We ran RPBE on MnKCs2F6 [Fm-3m] and found that its magnetic moment is 0.40 μB/atom.
We ran DFT (r2SCAN) on Bi2MnTe4 [R-3m] and found that its isotropic modulus of rigidity is 13.7 GPa, its isotropic modulus of elasticity E is 34.2 GPa, its isotropic Poisson ratio ν is 0.249, its c11 is 63.4 GPa, its c12 is 20.6 GPa and its c13 is 11.2 GPa.
We ran DD-r²SCANH with spin-orbit coupling on LiH3Se2O6 [Pc] (r2SCAN-optimized structure) and found that its calculated smallest direct gap is 7.68 eV. When it is measured, the optical gap is 4.9 eV (single crystal, 298 K, approximate value, optical absorption edge).
We ran r²SCAN+D4 on Ti4CdCu3O12 [Im-3] and found that its spin moment of copper is 0.64 Bohr magnetons.
We ran rev-vdW-DF2 on c-BAs (remark: without LO-TO splitting) and found that its highest phonon wavenumber at q = 0 (without LO–TO splitting) is 680 cm^-1. When BAs (F-43m) is measured, the highest zone-centre phonon is 698 cm⁻¹ (zinc blende, single crystal, 294 K, Raman spectroscopy).
We ran r²SCAN+D3 on ZrCuCsS3 [Cmcm] and found that its average volume per atom is 23.6 Å³ per atom.
When schafarzikite (FeSb2O4) is calculated with vdW-DF-cx (remark: the same as without the splitting, since it is a metal in vdW-DF-cx), the NAC-corrected ω_max at Γ is 632 cm^-1.
When rock-salt SrO [Fm-3m] (on the r2SCAN structure) is calculated with QSGW with the vertex, the calculated bandgap energy is 6.53 eV. When it is measured, the band gap is 5.8 eV.